First-principles data

[vdW-DF-cx] Cs2LiAlCl6 (Fm-3m), +2.25% biaxial strain in the (111) plane, other dimensions held: calculated minimum direct energy gap = 3.756 eV
[r²SCAN] BeZn3O4 (P-4m2): formation enthalpy = -1.9 eV/atom
[vdW-DF3-opt2] TiNbVW (F-43m, cubic), +0.75% (001) biaxial strain: min. optical phonon freq. at Γ (imag. as negative) = 160.1 cm^-1
[GGA-PBEsol] SrAg2O2 (I4_1/amd, tetragonal): m_e* = 0.96 m0
[r²SCAN+D3(BJ)] NaTaOCl4 (C2): min. optical phonon freq. at Γ (imag. as negative) = 14.73 cm^-1, ε_∞ (isotropic average) = 3.538, zero-frequency electronic refractive index (directional average) = 1.881
[LAK] BaZnSiGe2 (I4mm, tetragonal) (remark: doubtful: it includes the strain energy of another functional's geometry): formation enthalpy = -0.2 eV/atom
[r²SCAN] Li2Ga (Cmcm, orthorhombic): length of lattice vector a = 4.517 angstrom, b = 9.381 angstrom, c lattice constant = 4.319 angstrom, density = 3.034 g/cm³, average nearest-neighbor distance ⟨d_NN⟩ = 2.635 angstrom, shortest bond length from Ga to its first coordination sphere = 2.587 angstrom; vs lab value: a = 4.562, b = 9.542, c = 4.364 Å (diffraction, on the paper's own axes)
[GGA-PBEsol] LiHgBiF6 (P3): formation enthalpy = -2.2 eV/atom
[rev-vdW-DF2] MgZnHgO3 (P2/m, monoclinic): calculated band gap = 0.9 eV
[PET-OMat-S (machine-learned potential)] Pt2CoIn (P4/mmm, tetragonal): elastic stiffness c44 = 68.85 GPa, ν_VRH = 0.346, aggregate compressional wave velocity V_P = 3.974 km/s, v_t (polycrystal) = 1.929 km/s, θ_D from elastic constants = 257.9 K
[HSE] Na3MoO3F3 (R3): calculated band gap = 5.6 eV
[r²SCAN] HfTiTaPd (P4mm, tetragonal): near-Fermi-level density of states (DOS, window half-width ≈ 0.2 eV) = 0.823 states/eV per atom, mean Fermi speed = 4.213 10⁵ m/s, free-carrier plasma energy averaged over all directions = 5.198 eV, Drude ħω_p (ab-plane component) = 5.816 eV, direction-averaged ρλ = 8.673 10⁻¹⁶ Ω m², basal-plane ρλ = 7.152 10⁻¹⁶ Ω m²
[HISS] Ag4CuSi (P4/mmm, tetragonal): calculated band gap = 0.0 eV
[GGA-PBEsol] ordered GaP0.2As0.8 (Imm2, orthorhombic): mean atomic volume = 22 Å³ per atom
[GFN1-xTB (tight binding)] SnSi5 (P3m1): min. optical phonon freq. at Γ (imag. as negative) = 51.77 cm^-1
[PET-MAD-S 1.6 (machine-learned potential)] ZrMoSn2S8 (C2/m, monoclinic): mean atomic volume = 23 Å³ per atom
[GW (G0W0@r²SCAN)] delafossite AgInO2 (R-3m), -2.4% uniaxial strain along [1-100]: calculated minimum direct energy gap = 2.474 eV; vs lab value: unstrained AgInO2 (3-layer polytype, R-3m): smallest direct gap = 3.0 eV (powder, diffuse reflectance)
[SevenNet-0+D3(BJ) (machine-learned potential)] ZnS2C2O6F6 (R-3): formation enthalpy = -1.5 eV/atom
[HSE] Na2BiSbSe4 (P2/m): calculated band gap = 1.3 eV
[GGA-PBEsol] LaFeCoP2 (I-4m2, tetragonal): near-Fermi-level density of states (DOS, window half-width ≈ 0.2 eV) = 0.505 states/eV per atom, VRH shear modulus G = 83.79 GPa, VRH Young's modulus = 209.3 GPa, elastic stiffness c11 = 289.7 GPa, elastic stiffness c12 = 89.46 GPa, elastic stiffness c13 = 96.71 GPa
[GGA-PBEsol] VRuPdAu (Pmmm, orthorhombic) (remark: without LO-TO splitting): highest phonon wavenumber at q = 0 (without LO–TO splitting) = 224 cm^-1
[PET-OMAD-S (machine-learned potential)] rutile-type WO2: mean atomic volume = 11 Å³ per atom; vs lab value: WO2 (P21/c): volume = 11.09 Å³/atom (diffraction)
[SevenNet-0 (machine-learned potential)] VFe3 (Pm-3m, cubic): aggregate compressional wave velocity V_P = 5.377 km/s, v_t (polycrystal) = 2.577 km/s, θ_D from elastic constants = 386.2 K
[r²SCAN] In2Se5 (I4/m, tetragonal): elastic stiffness c13 = 11.10 GPa, elastic stiffness c33 = 81.74 GPa, elastic stiffness c44 = 11.85 GPa, ν_VRH = 0.196, aggregate compressional wave velocity V_P = 2.935 km/s, v_t (polycrystal) = 1.805 km/s
[GFN1-xTB (tight binding)] dhcp Pd (P6_3/mmc, hexagonal): energy relative to fcc = 13.18 meV per atom
[LDA] V4NiPd (Cmmm, orthorhombic), +3% (001) biaxial strain, out-of-plane dimension fixed: calculated band gap = 0.0 eV
[MS-PBEl] CrCoNi2 (P4/mmm): calculated band gap = 0.0 eV
[GGA-PBEsol] SnCdZn6Se8 (P-42m, tetragonal): formation enthalpy = -0.5 eV/atom
[vdW-DF-cx] Nb3Te4 (P6_3/m, hexagonal): near-Fermi-level density of states (DOS, window half-width ≈ 0.4 eV) = 0.438 states/eV per atom
[HSE] Ti3Ru2Au (P4/mmm, tetragonal): mean atomic volume = 15 Å³ per atom
[vdW-DF2] ordered W0.5Mo0.5Rh (Pmmm, orthorhombic) (remark: doubtful): mean Fermi speed = 5.225 10⁵ m/s
[GGA-PBEsol] Nb2Mo4RuPt (Pmmm, orthorhombic): calculated band gap = 0.0 eV